First-principles data

Calculations on the Ba2Sb (100) surface (I4/mmm) with r2SCAN+rVV10 yield a γ_surf of 0.53 J/m2. With DFT (PBEsol), we obtain for Ir2CrTi (I4/mmm) a calculated band gap Eg of 0.00 eV. Calculations on Ba6Ni3O11 (Immm) with r2SCAN meta-GGA yield an occupied O p-band center of -1.98 eV. With r2SCAN meta-GGA, we obtain for ZnSi2O5 (Cccm) a calculated minimum vertical gap between the valence and conduction bands of 4.94 eV. With r2SCAN meta-GGA, we obtain for Mn2CoGe (I-4m2) a magnetic moment of 0.25 μB per atom. As measured, Mn2CoGe (F-43m) has a saturation moment per atom of 0.7475 μB (polycrystal, 5 K, SQUID). Calculations on NiP2Se7 (P-3m1) with r2SCAN+rVV10 yield a magnetic moment of 0.00 μB per atom. With r2SCAN+rVV10, we obtain for NbBiSb2Te6 (P1) (remark: the magnetic order is undecided) a largest atomic magnetic moment of 0.63 μ_B, a saturation magnetisation μ_0M_s of 0.02 T, a spin polarization ratio at the Fermi energy (absolute value) of 36 % and an E(lowest non-FM order) − E(FM) of 3 meV per magnetic atom. Calculations on Fe9Cs6O16 (R32) with r2SCAN+U yield a ρ_calc of 4.63 g/cc and an E_hull (compound itself excluded from the hull) of 17 meV atom⁻¹. Calculations on MoTaO5 (C2/c) with G0W0 from HSE06 yield a minimum direct quasiparticle gap within a single spin channel (G_0W_0, HSE06 starting point) of 1.82 eV, a spin splitting of the conduction band edge (HSE06+G0W0) of 0.29 eV, a bandgap from single-shot GW on top of HSE06 of 1.76 eV and a valence band edge spin splitting (HSE06+G0W0) of 1.35 eV. Calculations on zinc(II) selenide (P4/nmm) (spin-unpolarized) with r2SCAN+rVV10 yield a ρ_calc of 5.38 g/cc and an energy of cohesion of 2.83 eV per atom. In experiments on ZnSe (F-43m), the density is 5.27 g/cm³ (Irtran 4) and the cohesive energy is 2.58 eV per atom (printed per chemical bond, four bonds per atom pair). Calculations on Fe2TaAs3 (Amm2) with r2SCAN+rVV10 yield a ρ_calc of 9.10 g/cc, an E_hull (compound itself excluded from the hull) of 83 meV atom⁻¹, an energy of cohesion of 4.81 eV per atom and a density of states at the Fermi energy of 0.31 per eV per atom. Calculations on InTiCo2 (Fm-3m) with DFT (PBEsol) yield a shear modulus of elasticity of 76 GPa and a tensile modulus of 200 GPa. With r2SCAN meta-GGA, we obtain for Nb7Fe6B8 (P6/m) a ρ_calc of 7.78 g/cc, an E_hull (compound itself excluded from the hull) of 65 meV atom⁻¹, an energy of cohesion of 6.37 eV per atom and a density of states at the Fermi energy of 0.31 per eV per atom. With r2SCAN meta-GGA, we obtain for BaMo2O6 (P-1) a cell volume per atom of 14.9 Å³/atom. With DFT (PBEsol), we obtain for MnP-type platinum monogermanide a shear modulus of elasticity of 62 GPa and a tensile modulus of 166 GPa. Calculations on Ag2PbCdO4 (C2/m) with r2SCAN meta-GGA yield a calculated band gap Eg of 0.00 eV. Calculations on vanadium ditelluride (P-3m1) with r2SCAN+rVV10 yield a cell volume per atom of 25.8 Å³/atom. In experiments on VTe2 (C2/m), the volume is 24.47 Å³/atom (diffraction). With G0W0 from HSE06 with spin-orbit coupling, we obtain for Pb2PoS (R-3m) (start: HSE06) an energy margin of the class assignment at the G0W0 level of 0.33 eV, an E_inv (G0W0, negative for inverted bands) of -0.36 eV and a persistent inversion energy in the single-shot GW approximation of -0.33 eV. With r2SCAN meta-GGA, we obtain for Si3O4 (P4/nmm) a magnetic moment of 0.00 μB per atom. With r2SCAN+rVV10, we obtain for aluminium phosphate (P42/m) a magnetic moment of 0.00 μB per atom. Calculations on ZrFeF7 (Immm) with r2SCAN+U+rVV10 yield a calculated band gap Eg of 4.07 eV. With r2SCAN meta-GGA, we obtain for MoMn2Co3B3 (Pmma) a shear modulus of elasticity of 154 GPa and a tensile modulus of 381 GPa. Calculations on Zr6MnRu3Ga2O2 (R-3m) with r2SCAN meta-GGA yield a ρ_calc of 8.17 g/cc, an E_hull (compound itself excluded from the hull) of 62 meV atom⁻¹, an energy of cohesion of 6.09 eV per atom and a density of states at the Fermi energy of 0.54 per eV per atom. With r2SCAN+rVV10, we obtain for ZrNbMoS5 (Pc) a cell volume per atom of 18.7 Å³/atom.